Compound & Symmetry & Case & Theory & Remark & Result & experiment \\
\hline
Ni₃CoFe₃(112̄0) & R3m, No. 160 & 6.2-Å-thick slab & MACE-MPA-0 (machine-learned potential) & - & E_surf 2.41 J/m^2 & - \\
Ti2WCuAl8 & Amm2 & - & DFT (r2SCAN) & - & DOS within ~0.4 eV of EF 0.403 states/eV per atom & - \\
GaNi₆Mn & P4/mmm, No. 123 & Cr atom occupying a Mn lattice site (Cr_Mn), 1 of 4 replaced & DFT (PBEsol) & - & DOS within ~0.4 eV of EF 1.088 states/eV per atom; electron spin polarization in an energy window around EF 11.45 %; total magnetization of the cell 14.67 μB; largest atomic spin magnetic moment 3.038 μB & - \\
Ag₂PdF₅ & P1̄, No. 2 & neutral vacant F site (Va_F) (site 3 of 3), vs. pure elements, 32 atoms/cell & r2SCAN+D3(BJ)-ATM & - & E_form 2.77 eV & - \\
MnP-type tungsten phosphide(110) & - & 7.0-Å-thick slab & hybrid DFT (HSE06) & - & computed bandgap energy 0.00 eV & bulk WP (Pnma): band gap = 0 eV (a metal, no gap) \\
NbTi₃N & R3̄m, No. 166 & W atom occupying a Nb lattice site (W_Nb), 1 of 7 replaced & DFT (PBEsol) & - & DOS within ~0.4 eV of EF 0.667 states/eV per atom & - \\
USbS(100) & P4/nmm, No. 129 & 4.0-Å-thick slab & DFT (LDA) & - & electron work function 4.38 eV & - \\
Ba₃Ge₄(010) & Immm, No. 71 & 12.4-Å-thick slab & hybrid DFT (HSE06) & - & computed bandgap energy 0.00 eV & - \\
ZrHf₂S₄Te₂ & C2/m, No. 12 & two-dimensional structure, 1 monolayer & HSE12s+SOC & - & computed direct band gap 0.677 eV & - \\
cadmium selenide(001) & P4₂/mnm, No. 136 & 10.8-Å-thick slab & HSEsol & - & computed direct band gap 2.009 eV & bulk CdSe (P63mc): band gap = 1.7 eV (bulk) \\
CuIrBa₂ & R3m, No. 160 & neutral vacant Cu site (Va_Cu), vs. pure elements, 28 atoms/cell & DFT (LDA) & doubtful: it includes the strain energy of another functional's geometry & E_form 0.83 eV & - \\
Cu₄Y(001) & I4/mmm, No. 139 & 4.4-Å-thick slab & hybrid DFT (HSE06) & - & computed bandgap energy 0.00 eV & - \\
InCuAg₂S₄ & I4̄, No. 82 & neutral vacant Ag site (Va_Ag) (site 2 of 2), vs. pure elements, 32 atoms/cell & DFT (r2SCAN) & - & E_form 1.64 eV & - \\
AlMoWTi & F4̄3m, No. 216 & - & hybrid DFT (HSE06) & - & DOS within ~0.4 eV of EF 0.742 states/eV per atom & - \\
Al₄Ga₃PAs₆ & Cm, No. 8 & Ge atom occupying a Ga lattice site (Ge_Ga) (next to 2 As and 2 P), 1 of 6 replaced & DFT (PBEsol) & - & substitution energy E_sub 1.32 eV & - \\
Sn₃RhCa₃(110) & C2/m, No. 12 & 8.4-Å-thick slab & hybrid DFT (HSE06) & doubtful: it includes the strain energy of another functional's geometry & E_surf 0.84 J/m^2 & - \\
VZr₂C(112̄0) & P6₃/mmc, No. 194 & 8.0-Å-thick slab & DFT (PBEsol) & doubtful & electron spin polarization in an energy window around EF 4.62 % & - \\
GaCoRuGe(110) & F4̄3m, No. 216 & 4.2-Å-thick slab & HSEsol & - & electron work function 4.83 eV & - \\
ordered Hg₀.₅Zn₀.₅S & - & slab cut parallel to the (112̄0) plane, with a thickness of about 8 Å, orientation given in the ordered crystal's own axes & DFT (r2SCAN) & - & E_vac − E_VBM 6.09 eV & - \\
ReMo₂WSe₈ & Pm, No. 6 & two-dimensional structure, number of layers: 2 & HSE06+D3(BJ) & - & DOS within ~0.2 eV of EF 0.156 states/eV per atom & - \\
CuCo(112̄0) & R3̄m, No. 166 & 6.2-Å-thick slab & DFT (PBEsol) & - & electron work function 4.54 eV & - \\
Ag₂Au₄Pd₅(100) & P1̄, No. 2 & 14.3-Å-thick slab & hybrid DFT (HSE06) & doubtful: it includes the strain energy of another functional's geometry & E_surf 1.41 J/m^2 & - \\
Ca5Ag & P4/mmm & (110) surface, 10.6 Å film & r2SCAN+SOC & doubtful: it includes the strain energy of another functional's geometry & E_surf 0.54 J/m^2 & - \\
Ti₆CSb₂(101) & Fm3̄m, No. 225 & 9.6-Å-thick slab & hybrid DFT (HSE06) & - & computed bandgap energy 0.00 eV & - \\
YCuSi & P-6m2 & (11-20) surface, 8.1 Å film & DFT (r2SCAN) & - & DOS within ~0.2 eV of EF 0.515 states/eV per atom & - \\
Zn₄CdSeTe₄ & Cm, No. 8 & neutral vacant Te site (Va_Te) (site 4 of 4), cell size N_atoms = 30 & DFT (r2SCAN) & - & computed width of the largest electronic gap close to EF 1.427 eV; computed E_LUMO − E_HOMO 1.427 eV & - \\
SrCs₂Se₂O₈ & R3̄m, No. 166 & - & mBEEF & - & me* 0.56 m0 & - \\
DySBr & Pmmn, No. 59 & - & r2SCAN+D3(BJ) & - & largest atomic spin magnetic moment 4.933 μB & - \\
MoKCs₂F₆ & Fm3̄m, No. 225 & neutral Cs interstitial (Csᵢ), cell size N_atoms = 30 & r2SCAN+rVV10 & - & computed width of the largest electronic gap close to EF 1.535 eV; computed E_LUMO − E_HOMO 0.410 eV & - \\
Cs3Rb2I5 & - & (100) film, about 8 Å thick ({211} on the underlying cubic axes), with K for the outermost Cs & DFT (LDA) & - & CBM depth below vacuum 2.56 eV & - \\
MnLiPO₅ & P1̄, No. 2 & neutral vacant Mn site (Va_Mn) (site 2 of 2), cell size N_atoms = 32 & mBEEF & doubtful & largest atomic spin magnetic moment 2.605 μB & - \\
Y3Ag2Si4 & C2/m & (010) surface, 4.2 Å film & DFT (LDA) & - & electron work function 4.32 eV & - \\